{"compound": "Ni3Sb", "space_group": "Pm-3m, cubic", "system": "(111) surface plane, 8.5 Å thick film", "method": "PBEsol+DMFT", "calculated band gap [eV]": 0.00}
{"compound": "Pd5Te2", "space_group": "C2/m, monoclinic", "system": "(001) surface plane, 11.8 Å thick film", "method": "r²SCAN", "calculated band gap [eV]": 0.00}
{"compound": "VMo2", "system": "slab cut parallel to the (010) plane, ~11 Å thick ({110} of the parent cubic lattice), outermost V replaced by Cr", "method": "LDA", "calculated band gap [eV]": 0.00}
{"compound": "BaSrSi3", "space_group": "Amm2, orthorhombic", "method": "GGA-PBEsol", "calculated band gap [eV]": 0.00}
{"compound": "In5NP4", "space_group": "R3m, rhombohedral", "method": "LDA", "calculated band gap [eV]": 0.00}
{"compound": "MgScNi", "space_group": "P-62m, hexagonal", "system": "(10-10) surface plane, 18.2 Å thick film", "method": "r²SCAN+rVV10", "calculated band gap [eV]": 0.00}
{"compound": "perovskite CaNbO3", "system": "(100) surface plane, 11.3 Å thick film", "method": "HSE", "calculated band gap [eV]": 0.00}
{"compound": "Zr2Co3Al", "space_group": "P6_3/mmc, hexagonal", "method": "HSE", "calculated band gap [eV]": 0.00}
{"compound": "BeZn2Te3", "space_group": "Imm2, orthorhombic", "method": "HSE", "calculated band gap [eV]": 2.78}
{"compound": "Co2NiPtCu6", "space_group": "Pm", "method": "HSE", "remark": "doubtful: the cell isn't fully relaxed", "calculated band gap [eV]": 0.00}
{"compound": "SrPdSi3", "space_group": "I4mm, tetragonal", "system": "(100) surface plane, 4.3 Å thick film", "method": "HSEsol", "calculated band gap [eV]": 0.00}
{"compound": "HfB2", "system": "(10-11) film, about 15 Å thick, with Zr for the outermost Hf", "method": "HSE12s", "calculated band gap [eV]": 0.00}
{"compound": "V2GaC", "space_group": "P63/mmc", "system": "(10-10) surface, 7.5 Å film", "method": "rev-vdW-DF2", "calculated band gap [eV]": 0.00}
{"compound": "CaAuGa", "system": "slab cut parallel to the (100) plane, approximately 8 Å thick, indexed in the ordered unit cell, with Ba on the outermost Ca sites", "method": "GGA-PBEsol", "calculated band gap [eV]": 0.00}
{"compound": "CoAgCu4", "space_group": "P4mm, tetragonal", "method": "WC", "calculated band gap [eV]": 0.00}
{"compound": "Ag2GeS3", "space_group": "Cc, monoclinic", "method": "HSE", "calculated band gap [eV]": 1.57, "experiment": "Ag2GeS3 (Cmc21): band gap 2.04 eV (powder, UV-vis diffuse reflectance)"}
{"compound": "La2Co2Ge2N", "space_group": "C2/m, monoclinic", "method": "PBEsol+DMFT", "calculated band gap [eV]": 0.00}
{"compound": "Zr2TaS6", "space_group": "C2/m, monoclinic", "system": "atomically thin sheet, 1-layer", "method": "r²SCAN", "calculated band gap [eV]": 0.00}
{"compound": "PbSn4S5", "space_group": "I4", "method": "MS1", "remark": "doubtful: the cells may differ in a second way, such as a distortion that only some of them made, so their differences needn't come from the stated change", "calculated band gap [eV]": 0.46}
{"compound": "NbW", "system": "slab cut parallel to the (111) plane, t ≈ 7 Å, outermost Nb atoms replaced with Ta", "method": "HSE", "calculated band gap [eV]": 0.00}
{"compound": "Sr2SH2", "space_group": "P-3m1", "method": "SOGGA11-X", "calculated band gap [eV]": 4.60}
{"compound": "BaMg2Ga6", "space_group": "Immm, orthorhombic", "system": "(100) surface plane, 4.3 Å thick film", "method": "HSE", "calculated band gap [eV]": 0.00}
{"compound": "Mg4GaSn", "system": "(101) film, about 11 Å thick ({111} on the underlying cubic axes), with Li for the outermost Mg", "method": "HSE", "calculated band gap [eV]": 0.00}
{"compound": "TiTa2NbMo4", "space_group": "R-3m, rhombohedral", "system": "(11-20) surface plane, 9.0 Å thick film", "method": "r²SCAN", "calculated band gap [eV]": 0.00}
{"compound": "PdPb2", "space_group": "I4/mcm, tetragonal", "system": "(100) surface plane, 17.2 Å thick film", "method": "rev-vdW-DF2", "calculated band gap [eV]": 0.00, "experiment": "bulk PdPb2 (C16, I4/mcm): band gap 0 eV (a metal, no gap)"}
{"compound": "Bi2WO6", "space_group": "Aea2, orthorhombic", "method": "HSEsol", "calculated band gap [eV]": 3.01}
{"compound": "CrCdO6I", "space_group": "P312, trigonal", "method": "r²SCAN+rVV10", "remark": "not the ground state", "calculated band gap [eV]": 1.01}
{"compound": "V5Cr4Zn", "space_group": "P4/mmm, tetragonal", "system": "(110) surface plane, 6.2 Å thick film", "method": "HSE", "calculated band gap [eV]": 0.00}
{"compound": "Na3Bi", "space_group": "P-3c1, trigonal", "system": "(10-10) surface plane, 13.5 Å thick film", "method": "HSE", "calculated band gap [eV]": 0.28, "experiment": "Na3Bi (bilayer (two triple layers), (001) oriented, P63/mmc): band gap 0.41 eV (few layers, film, 2 layers, 5 K, scanning tunnelling spectroscopy)"}
{"compound": "Ca2Rh", "space_group": "Fm-3m, cubic", "method": "GGA-PBEsol", "calculated band gap [eV]": 0.00}
{"compound": "Ta7Mo", "system": "slab cut parallel to the (100) plane, ~9 Å thick ({110} of the parent cubic lattice), outermost Mo replaced by Mn", "method": "SG4", "calculated band gap [eV]": 0.00}
{"compound": "InAt3", "space_group": "C2/m, monoclinic", "system": "atomically thin sheet, 1-layer", "method": "rVV10", "calculated band gap [eV]": 1.01}